Computed values

DFT-r2SCAN gives cubic strontium fluoride (-0.5% (110) biaxial strain) a volume of 16 Å³ per atom. Experimentally, unstrained SrF2 (Fm-3m) has a volume of 15.54 Å³/atom (diffraction).